DFT results

According to PBEsol, ordered Ge0.2Si0.8C (No. 156) has a second-order elastic constant C33 of 523.0 GPa, a second-order elastic constant C44 of 150.8 GPa, a VRH Poisson's ratio of 0.176, an estimated Vickers hardness (empirical correlation) of 26.80 GPa, a vL (polycrystal) of 10.87 km s⁻¹ and a transverse acoustic velocity vT in polycrystalline form of 6.814 km s⁻¹. At the LDA level, cinnabar (HgS) (P3221) shows a second-order elastic constant C33 of 67.50 GPa, a second-order elastic constant C44 of 23.00 GPa and a VRH Poisson's ratio of 0.282. Experimentally, HgS (P3221) has a C33 of 48.6 GPa (α (cinnabar)) and a C44 of 21.4 GPa (α (cinnabar), single crystal, constant electric field). At the r2SCAN level, KB2BiO6 (No. 148) shows a second-order elastic constant C33 of 54.94 GPa, a second-order elastic constant C44 of 20.94 GPa, a VRH Poisson's ratio of 0.267, a vL (polycrystal) of 4.665 km s⁻¹, a transverse acoustic velocity vT in polycrystalline form of 2.628 km s⁻¹ and a ΘD (elastic) of 365.8 K. At the r2SCAN level, NiLuC2 (No. 129) (with the lattice vectors of ScNiC2) shows a second-order elastic constant C33 of 499.6 GPa, a second-order elastic constant C44 of 96.62 GPa, a VRH Poisson's ratio of 0.283, a vL (polycrystal) of 6.336 km s⁻¹, a transverse acoustic velocity vT in polycrystalline form of 3.484 km s⁻¹ and a ΘD (elastic) of 533.9 K. Experiment gives unstrained NiLuC2 (monoclinic CDW superstructure, Cm) a Debye temperature of 500 K (single crystal, calorimetric, low temperature specific heat).